Calculated properties

## Fe₃CoPdNi intermetallic (Amm2), (0 1 0)-oriented surface, film thickness 5.6 Å
DFT-PBEsol results
electronic density of states near the Fermi level (within about 0.2 eV): 1.131 states/eV per atom
near-EF spin polarization: -72.61 %
largest local magnetic moment (spin contribution): 3.049 Bohr magnetons

## LiNiOS (112̄0) surface (R3m), film thickness 6.1 Å
DFT-PBE results
electronic density of states near the Fermi level (within about 0.2 eV): 0.639 states/eV per atom

## Ti₃VCN (Imm2)
optB88-vdW results
electronic density of states near the Fermi level (within about 0.2 eV): 0.543 states/eV per atom

## MnP-type platinum monosilicide (0 1 0) surface, film thickness 5.4 Å
DFT-PBE results
electronic density of states near the Fermi level (within about 0.2 eV): 0.406 states/eV per atom

## MnP-type nickel monogermanide (0 0 1) surface, film thickness 8.6 Å
DFT-PBE results
remark: doubtful
electronic density of states near the Fermi level (within about 0.2 eV): 0.484 states/eV per atom

## TiTaSi2 (Immm), (100) surface, 8.9 Å film
WC results
remark: doubtful
electronic density of states near the Fermi level (within about 0.2 eV): 0.719 states/eV per atom

## CoNiCu intermetallic (C2/m), (1 0 0)-oriented surface, film thickness 12.2 Å
DFT (LDA) results
electronic density of states near the Fermi level (within about 0.2 eV): 1.186 states/eV per atom
near-EF spin polarization: -67.27 %
largest local magnetic moment (spin contribution): 1.628 Bohr magnetons

## rock-salt hafnium(III) nitride (0 0 1) surface (Fm3̄m), film thickness 13.6 Å
DFT-PBE results
electronic density of states near the Fermi level (within about 0.2 eV): 0.283 states/eV per atom

## lautite (CuAsS) (Pnma), (001) surface, 8.1 Å film
DFT-PBEsol results
electronic density of states near the Fermi level (within about 0.2 eV): 0.527 states/eV per atom

## titanium vanadium silicide TiVSi₄ (P2₁/m), (0 1 0)-oriented surface, film thickness 5.3 Å
DFT-r2SCAN results
electronic density of states near the Fermi level (within about 0.2 eV): 0.544 states/eV per atom

## Fe2CoNi (Cmcm), (001) surface, 8.2 Å film
DFT-PBE results
electronic density of states near the Fermi level (within about 0.2 eV): 0.904 states/eV per atom
near-EF spin polarization: -63.58 %
largest local magnetic moment (spin contribution): 2.926 Bohr magnetons

## Nb₃Cl₈ (triniobium octachloride) (P3̄m1), two-dimensional crystal, 1L
DFT (LDA) results
electronic density of states near the Fermi level (within about 0.2 eV): 0.478 states/eV per atom

## PbSn4 (I-4m2), (100) surface, 7.0 Å film
DFT-PBE results
electronic density of states near the Fermi level (within about 0.2 eV): 0.402 states/eV per atom

## CoNi intermetallic (R3̄m)
AM05 results
electronic density of states near the Fermi level (within about 0.2 eV): 1.083 states/eV per atom
average electron speed at the Fermi level: 3.441 10⁵ m/s
near-EF spin polarization: -70.29 %
largest local magnetic moment (spin contribution): 1.575 Bohr magnetons
lab value: CoNi (Fm-3m): ordered moment 1.8 μB (for Co, neutron diffraction)

## MnB₂ (manganese diboride) (P6/mmm)
DFT-PBE results
remark: not the ground state
electronic density of states near the Fermi level (within about 0.2 eV): 0.317 states/eV per atom
average electron speed at the Fermi level: 4.899 10⁵ m/s
near-EF spin polarization: 0.68 %
largest local magnetic moment (spin contribution): 1.784 Bohr magnetons
lab value: ordered moment 2.6 μB (powder, for Mn, neutron diffraction)

## MnFe₂Co₂ intermetallic (C2/m), (0 0 1)-oriented surface, film thickness 4.4 Å
DFT-PBEsol results
electronic density of states near the Fermi level (within about 0.2 eV): 1.204 states/eV per atom
near-EF spin polarization: -4.01 %
largest local magnetic moment (spin contribution): 2.676 Bohr magnetons